Simulation summary

| Compound | Space group | Case | Theory | Remark | Average volume per atom [Å^3/atom] | lab value |
|---|---|---|---|---|---|---|
| Au2Pb5 | R-3m | 0.5 GPa | PBEsol | - | 28.2 | - |
| columbite-type SnO2 | - | - | r2SCAN | - | 11.9 | SnO2 (P42/mnm): volume 11.91 Å³/atom (diffraction) |
| TiPdGe | Pnma | - | MACE-MPA-0 (machine-learned potential) | - | 15.7 | TiPdGe (P-62m): volume 15.52 Å³/atom (293 K, diffraction) |
| B-Ta2O5 | - | - | HSE06 | - | 12.0 | Ta2O5 (Pmmm): volume 12.73 Å³/atom (diffraction) |
| Pd5Au | P4/mmm | - | MS0 | - | 14.9 | - |
| SrTiH4 | R-3m | - | HISS | - | 10.5 | - |
| NiOBr | Pmmn | - | LDA | doubtful | 14.9 | - |
| Bi2Ge3O9 | P63/m | +0.5% (0001) biaxial strain | r2SCAN | - | 15.1 | unstrained Bi2Ge3O9 (P63/m): volume 14.86 Å³/atom (diffraction) |
| UTcC2 | Pnma | - | PET-OMat-S (machine-learned potential) | - | 12.2 | - |
| InBAsSb | P4/mmm | - | HSE12 | - | 20.2 | - |
| CuGeF6 | P-31c | - | PBEsol | - | 11.4 | - |
| α-PbO2 | Pbcn | - | LDA | doubtful: it relaxed to a cell whose proportions differ from the given one's by over 8% | 13.1 | volume 13.49 Å³/atom (diffraction) |
| La2YScO6 | P-6m2 | - | PBEsol | - | 19.3 | - |
| Mo4IrRhCu2 | P4/mmm | -4.5% biaxial strain in the (001) plane | PET-MAD-S 1.6 (machine-learned potential) | - | 13.4 | - |
| OF2 | Fm-3m | - | vdW-DF3-opt2 | - | 9.9 | - |
| FeSi2 | Cmce | - | LDA | - | 11.9 | volume 12.54 Å³/atom (diffraction) |
| Zn2Hg2SSe3 | P-421m | - | r2SCAN | - | 25.1 | - |
| SnGe6Si | Amm2 | - | r2SCAN | - | 23.9 | - |
| As4GeS8 | F-43m | - | HSE06 | - | 22.6 | - |
| Ti3NbC2N2 | R-3m | 6 GPa | SOGGA | - | 9.6 | - |
| Ni2InBi | P4mm | - | r2SCAN | - | 17.7 | - |
| Zn2SnSSe2 | Imm2 | - | PBEsol | - | 20.1 | - |
| TiPtSi | P63mc | - | r2SCAN | - | 15.4 | - |
| Mn14FeAl | Amm2 | - | PBEsol | doubtful | 10.5 | - |
| Pt4S3Se3Te2 | Cm | - | r2SCAN+D3(BJ) | - | 20.9 | - |
| Sc2TaFe | Imm2 | - | r2SCAN+rVV10 | - | 17.9 | - |
| Ta3HfO8 | P2/c | - | r2SCAN | - | 10.3 | - |
| Ti5Mo4Ni | P4/mmm | - | PBEsol | - | 14.9 | - |
| CuGeBiSe | R3m | - | PBEsol | - | 25.2 | - |
| NiAu2 | Cmmm | Cmmm site ordering | SCAN | - | 14.8 | - |
| ZnCu3S4 | P-43m | - | CHGNet 0.3.0 (machine-learned potential) | - | 18.3 | - |
| Ni8Bi2P | Immm | - | r2SCAN | - | 13.4 | - |